First-principles data

[DFT-r2SCAN] tetragonal Mg2SnSiN4 (I-42m, No. 121): formation energy = -0.86 eV/atom
[DFT-PBEsol] Rb2AsI5 (I4mm): formation energy = -1.03 eV/atom
[r2SCAN-L] hexagonal Ni-Cu-Sn compound NiCu2Sn2 (P-6m2, No. 187): formation energy = -0.05 eV/atom
[LAK] hexagonal KPbSb (potassium lead antimonide) (P63mc, No. 186): formation energy = -0.44 eV/atom
[DFT-r2SCAN] trigonal In6N2PAs3 (P3m1, No. 156): formation energy = -0.09 eV/atom
[GAM] monoclinic Y-Cu-Ag-Sn compound Y4Cu3AgSn2 (Cm, No. 8) (remark: doubtful: it relaxed to a cell whose proportions differ from the given one's by over 8%): formation energy = -0.28 eV/atom
[DFT (LDA)] monoclinic Hf2TiTe6 (hafnium titanium telluride) (C2/m, No. 12) (remark: doubtful: it includes the strain energy of another functional's geometry): formation energy = -0.75 eV/atom
[MACE-MPA-0 (machine-learned potential)] orthorhombic Ta-Ir-Cu-Au compound Ta3Ir6CuAu2 (Immm, No. 71): formation energy = -0.36 eV/atom
[PET-MAD-S 1.6 (machine-learned potential)] Ga6AlAsSb6 (Imm2): formation energy = -0.27 eV/atom
[DFT (LDA)] ScSbCr2O6 (R3) (remark: not the ground state; doubtful: it includes the strain energy of another functional's geometry): formation energy = -2.33 eV/atom
[DFT-PBEsol] NbPt (Pmma): formation energy = -0.67 eV/atom
[WC] In7As2Sb5 (R3m) (remark: doubtful: it includes the strain energy of another functional's geometry): formation energy = -0.09 eV/atom
[TM] cubic KTaF6 (potassium hexafluorotantalate) (Fm-3m, No. 225): formation energy = -3.23 eV/atom
[DFT (LDA)] tetragonal Y-V-Ga compound YV2Ga2 (I4/mmm, No. 139): formation energy = -0.32 eV/atom
[MS-PBEl] trigonal SrZrP2O8 (P-3m1, No. 164): formation energy = -2.82 eV/atom
[r2SCAN+D4] orthorhombic SrHg2O3 (strontium mercury oxide) (Immm, No. 71) (remark: doubtful: it includes the strain energy of another functional's geometry): formation energy = -1.17 eV/atom
[DFT (LDA)] tetragonal GaIn2AlN4 (gallium indium aluminum nitride) (I-4, No. 82): formation energy = -0.67 eV/atom
[DFT-HSE06] tetragonal Li2PdH4 (lithium palladium hydride) (I4/mmm, No. 139): formation energy = -0.38 eV/atom
[MS2] ScWV4 (F-43m) (remark: doubtful: it includes the strain energy of another functional's geometry): formation energy = 0.16 eV/atom
[SevenNet-l3i5 (machine-learned potential)] MnTe (P63/mmc) (remark: not the ground state): formation energy = -0.13 eV/atom; vs experiment: formation enthalpy -109 kJ/mol (at 298 K, from electromotive forces at 300–450 K)
[RPA@r2SCAN] rhombohedral Hf2NbC2 (hafnium niobium carbide) (R-3m, No. 166) (remark: doubtful: it includes the strain energy of another functional's geometry): formation energy = -0.76 eV/atom
[optB86b-vdW] NbBSe (R-3m): formation energy = -0.87 eV/atom
[DFT-r2SCAN] orthorhombic Ca-La-Pd-Cu compound CaLaPdCu (Amm2, No. 38): formation energy = -0.47 eV/atom
[PET-OMat-S (machine-learned potential)] Ti2CSi (Pmn21): formation energy = -0.53 eV/atom